[PBEsol] La2Mn2O3Se2 (I4/mmm) (remark: not the ground state): near-Fermi-level density of states (DOS, window half-width ≈ 0.2 eV) = 0.435 states/eV per atom, spin polarisation in the vicinity of the Fermi level = -18.03 %, largest local spin magnetic moment μ_spin = 3.486 Bohr magnetons [expt.: ordered moment 4.5 μB (tetragonal layered, for Mn, neutron powder diffraction)]
[PBEsol] TiRh2, (010) slab, roughly 8 Å in thickness, outermost Rh sites occupied by Co: near-Fermi-level density of states (DOS, window half-width ≈ 0.2 eV) = 0.999 states/eV per atom, spin polarisation in the vicinity of the Fermi level = -46.09 %, largest local spin magnetic moment μ_spin = 1.154 Bohr magnetons
[BEEF-vdW] YbAu3 (Pmmn), (100) surface, 7.4 Å film (remark: doubtful): near-Fermi-level density of states (DOS, window half-width ≈ 0.2 eV) = 0.341 states/eV per atom
[SG4] MgYSc2Zn4 (R-3m): near-Fermi-level density of states (DOS, window half-width ≈ 0.2 eV) = 0.698 states/eV per atom
[optPBE-vdW] Zr2Nb(001) surface (P4/nmm), film thickness 11.3 Å: near-Fermi-level density of states (DOS, window half-width ≈ 0.2 eV) = 1.625 states/eV per atom
[HSE06] WMoPt4, (110) slab, roughly 8 Å in thickness, outermost Mo sites occupied by Ti: near-Fermi-level density of states (DOS, window half-width ≈ 0.2 eV) = 0.552 states/eV per atom
[HSE06] Sc3PdNi2 (P4/mmm): near-Fermi-level density of states (DOS, window half-width ≈ 0.2 eV) = 0.505 states/eV per atom
[PBEsol] Sc2NbSi2(101) surface (P4/mbm), film thickness 13.0 Å: near-Fermi-level density of states (DOS, window half-width ≈ 0.2 eV) = 0.844 states/eV per atom